Computed values

GeSnTe2 [Pmc2_1, #26] was studied in DFT-HSE06, where its calculated bandgap energy equals 0.54 eV. BiNb2SeTa2 [Pmma, #51] was studied in DFT-r2SCAN, where its calculated bandgap energy equals 0.00 eV. BaZn(PO4)F [Cc] was studied in DFT-HSE06, where its calculated bandgap energy equals 6.33 eV. Within DFT-r2SCAN, LiCaGaAsS [R-3m] is found to have a calculated bandgap energy of 1.27 eV. AlTiTaO6 [P42nm] was studied in DFT-r2SCAN, where its calculated bandgap energy equals 2.48 eV. Within DD-r2SCANH with spin-orbit coupling, AuMgNaO4Sn [P2_1/c, #14] is found to have a calculated bandgap energy of 2.27 eV. EuO16WZr6 [P1, #1] was studied in PBE0, where its calculated bandgap energy equals 1.79 eV. arsenic(III) oxide [I-43m, #217] was studied in G0W0 with spin-orbit coupling, where its calculated bandgap energy equals 5.83 eV. Experiment gives As4O6 (phase not stated) a band gap of 4.0 eV. Within DFT-HSE06, GaHg2LiTe4 [I-4, #82] is found to have a calculated bandgap energy of 1.27 eV. B2Be3N2O3 [R3m, #160] was studied in DFT-HSE06, where its calculated bandgap energy equals 6.87 eV. Within r2SCAN+rVV10, CdSnAs2 [Cmmm] is found to have a calculated bandgap energy of 0.00 eV. In the lab, CdSnAs2 (I-42d) shows a band gap of 0.26 eV. Within DFT-r2SCAN, IrLa4Ni3 [Pmm2, #25] is found to have a calculated bandgap energy of 0.00 eV. Within DFT-HSE06, CdIn10SnTe12Se6 [P1] is found to have a calculated bandgap energy of 1.37 eV. Hg3CdS4 [I-42m] was studied in DFT-HSE06, where its calculated bandgap energy equals 0.82 eV. Ag2GeMgS4 [I-4, #82] was studied in DFT-HSE06, where its calculated bandgap energy equals 2.43 eV. Li2MgSe4Sn [Pc, #7] was studied in r2SCAN+rVV10, where its calculated bandgap energy equals 2.36 eV. Measurements on Li2MgSe4Sn (orthorhombic diamond-like, Pmn21) find a band gap of 2.62 eV (powder, 300 K, UV-vis-NIR diffuse reflectance).